First-principles data

formula  space group  case  theory  remark  result  measured
Mn2Fe3CoNi4  P4mm, #99  -  MACE-MPA-0 (machine-learned potential)  -  lowest optical phonon at the zone centre (negative if imaginary) 66.85 cm⁻¹  -
TiSi3O8  R3m, #160  sheared by +2.25% between the [0001] and [1-100] axes  LDA  -  mean distance to the nearest neighbour 1.622 Å; shortest distance from Si to its first shell of neighbours 1.598 Å; longest distance from Si to its first shell of neighbours 1.627 Å  -
SnGeSi2O8  C2, #5  ε_biax = +2% in the (010) plane  PBE  -  volume 17 Å³ per atom  -
Ba2ZrTiO6  P4mm, #99  ε_biax = +3% in the (001) plane  rigid-ion Morse (force field)  doubtful  energy relative to the unstrained cell 23.31 meV/atom; mean in-plane stress, positive in tension 8.475 GPa  -
Mg3ZnSi2O8  Pmc21  -  SevenNet-l3i5 (machine-learned potential)  -  volume 11 Å³ per atom  -
PdAuSn8  C222, #21  under 8 GPa pressure  PBEsol  doubtful  density of states at the Fermi level 0.403 states/eV per atom  -
Nb3TiO8  Cmmm, #65  under uniaxial strain of -4.5% in the [010] direction  r²SCAN  -  theoretical band gap 0.0 eV  -
AlYO3  P3m1, #156  ε_biax = +2% in the (0001) plane  PET-OMat-S (machine-learned potential)  -  energy relative to the unstrained cell 8.286 meV/atom; mean in-plane stress, positive in tension 5.085 GPa  -
HfTi4N5  I4/m, #87  under uniaxial strain of -2.4% in the [100] direction  GFN1-xTB (tight binding)  -  volume 9 Å³ per atom  -
Ru2CoNiAl4  Cmmm, #65  -3% (001) biaxial strain, out-of-plane dimension fixed  MACE-MPA-0 (machine-learned potential)  -  energy relative to the unstrained cell 34.12 meV/atom; mean in-plane stress, positive in tension -15.51 GPa  -
WSSe  -  sheet  PBE  doubtful  ionization potential 5.0 eV  -
BaK2S2  P-3m1, #164  at the lattice parameters of BaAg2S2  PBE0  -  theoretical band gap 4.2 eV  -
rhombohedral ScCuO2  -  under uniaxial strain of +1.2% in the [0001] direction  PBEsol  -  energy relative to the unstrained cell 1.699 meV/atom; uniaxial stress, positive in tension 3.721 GPa  -
GaAl3As3P  R3m, #160  -  LDA  -  energy of formation -0.5 eV per atom  -
Si4Ge3C  P-43m  -0.5% uniaxial strain along [111]  PET-OMAD-S (machine-learned potential)  -  volume 18 Å³ per atom  -
ZrN  P63/mmc, #194  under uniaxial strain of -1% in the [1-100] direction  r²SCAN  doubtful  mean Fermi velocity 4.665 10⁵ m/s  -
CuAlMo2S8  P2  -  PBE  -  density of states within about 0.4 eV of the Fermi level 0.545 states/eV per atom  -
InAuAl2P4  Pmm2, #25  under uniaxial strain of -0.8% in the [010] direction  GFN1-xTB (tight binding)  -  energy relative to the unstrained cell 0.208 meV/atom; uniaxial stress, positive in tension -0.422 GPa  -
Li2NbBiO6  R3, #146  R3-ordered, unlike-pair fraction 50%  SCAN  doubtful: it includes the strain energy of another functional's geometry  energy of formation -1.9 eV per atom  -
cubic PbZrO3  Pm-3m, #221  -  PBEsol  -  shear modulus (Hill average) 82.33 GPa; Young's modulus (Hill average) 212.6 GPa; elastic constant C11 326.1 GPa; elastic constant C12 91.57 GPa; elastic constant C44 64.78 GPa  C11 = 212.3 GPa (cubic perovskite, single crystal, paraelectric phase, about 151 K above the antiferroelectric transition, Brillouin light scattering), C44 = 71.3 GPa (cubic perovskite, single crystal, paraelectric phase, about 151 K above the antiferroelectric transition, Brillouin light scattering)
In2B3N3P2  Cm, #8  -  PBE  doubtful  mean electron mass 0.48 electron masses  -
TbYAl4  P6/mmm  -  PBEsol  -  volume 20 Å³ per atom  -
GaAlN2  P3m1, #156  -  revPBE  -  static permittivity 10  -
Pt2Ru2GeSi3  Pm  -  PBEsol  -  mean distance from the Ru site to its 10 nearest neighbours 2.656 Å  -
Ba2HfPbO6  P4/mmm, #123  -  PBE  doubtful: the gap is so narrow that the bands may be inverted  hole mass (harmonic mean over directions) 1.662 m_e  -
GaAlAsSb  R3m, #160  -  PBE  -  energy of formation -0.2 eV per atom  -
SiSn  Imm2, #44  +2.4% (001) biaxial strain, out-of-plane dimension fixed  PW91  -  energy relative to the unstrained cell 12.03 meV/atom; mean in-plane stress, positive in tension 2.652 GPa  -
m-ZrO2  -  -  HSEsol  -  theoretical smallest direct gap 5.216 eV  smallest direct gap = 5.3 eV (monoclinic, electron energy loss spectroscopy)
RuCo2Ni2Si10  R3m, #160  -  PET-OMat-S (machine-learned potential)  -  lowest optical phonon at the zone centre (negative if imaginary) 58.45 cm⁻¹  -
ZrTaC2  R-3m, #166  -  PBEsol  -  volume 12 Å³ per atom  -
YAlN2  P4/mmm, #123  -  PBEsol  -  elastic constant C13 101.2 GPa; elastic constant C33 365.2 GPa; elastic constant C44 147.7 GPa  -
HfZrSi2O8  Pmm2, #25  -  PBEsol  -  energy of formation -2.8 eV per atom  -